First-principles data

According to hybrid DFT (HSE06), monoclinic TcPbO₃ (C2/c, #15) has a calculated band gap of 2.42 eV.

At the DFT (r2SCAN) level, Nb2Ni5Pd (P21/m) shows a volume of 12.7 Å³ per atom.

According to DD-r2SCANH with spin-orbit coupling, hexagonal MoS₂ (P-6m2, #187) has a calculated band gap of 1.76 eV.

According to DFT (r2SCAN), monoclinic Li₂As₇Te₁₂ (Cm, #8) has an energy above competing phases of 48 meV/atom and a states at Fermi level of 0.31 per eV per atom.

As measured, Pt3V (I4/mmm) has a formation enthalpy of -110 kJ/mol (direct synthesis calorimetry at 1473 K). According to DFT (r2SCAN), hexagonal Pt₃V (P6₃/mmc, #194) has a formation energy of -0.50 eV per atom.

According to DFT (r2SCAN), orthorhombic Ga₂Ir₂Si (Pbcn, #60) has a volume of 15.0 Å³ per atom.

At the DFT (r2SCAN) level, triclinic Al₁₆P₈I₁₃Br₁₁ (P1, #1) shows a bulk modulus of 17 GPa.

At the DFT (r2SCAN) level, MgGa2SnN4 (Pc) shows a formation energy of -0.55 eV per atom.

At the r2SCAN+rVV10 level, the (001) surface of tetragonal Na₂BH₄Cl (P4/nbm, #125) shows a semilocal ionisation energy of 7.05 eV and a semilocal electron affinity of 0.46 eV.

According to derived from a search for surface states (r2SCAN), InAlN2 (Pna21) (remark: may differ on a face or cut of like energy) has a share of the crystal's semilocal gap that the face keeps of 66 %.

According to r2SCAN+rVV10, monoclinic CdMgP₂S₆ (C2, #5) has a calculated least direct gap of 3.23 eV.

At the hybrid DFT (HSE06) level, CaSnN2 (I41/amd) shows a volume of 13.2 Å³ per atom.

At the DFT (r2SCAN) level, orthorhombic AlMgCa (Imma, #74) shows a volume of 24.2 Å³ per atom.

According to r2SCAN+U, triclinic V₂Y₅O₁₂ (P-1, #2) has a shear modulus of 78 GPa and a Young's modulus of 200 GPa.

At the DFT (LDA) level, Ga7Ge9Te8 (R3m) shows a density of 5.64 g/cm³, an energy above competing phases of 31 meV/atom and a states at Fermi level of 0.13 per eV per atom.

According to DFT (r2SCAN), tetragonal ordered FeGe₀.₅Si₀.₅ (P4/mmm, #123) has a density of 8.08 g/cm³, an energy above competing phases of 231 meV/atom, a cohesive energy of 4.42 eV/atom and a states at Fermi level of 0.11 per eV per atom.

According to DFT (r2SCAN), the (111) surface of tetragonal NiHf₂ (I4/mcm, #140) (spin-unpolarized) has a surface energy of 2.14 J/m².

According to DFT (r2SCAN), GeSi3 (R-3m) has a formation energy of 0.01 eV per atom.

At the r2SCAN+U+rVV10 level, rhombohedral NiSiF₆ (R-3, #148) shows a formation energy of -3.01 eV per atom.

According to r2SCAN+U, the (11-1) surface of monoclinic V₂Ca₅O₁₀ (P2₁/c, #14) has a surface energy of 0.73 J/m².

At the hybrid DFT (HSE06) level, tetragonal V₃Mg₄CuO₁₂ (I-42d, #122) shows a calculated least direct gap of 2.62 eV.

At the r2SCAN+U level, Cu3VO4 (I-42m) shows a volume of 11.7 Å³ per atom.

At the DFT (r2SCAN) level, the (110) surface of Ag4(SO4)Te (P213) shows a surface energy of 0.47 J/m².

At the DFT (r2SCAN) level, the (100) surface of orthorhombic InAu₄Pd₅ (Cmmm, #65) shows a surface energy of 1.36 J/m².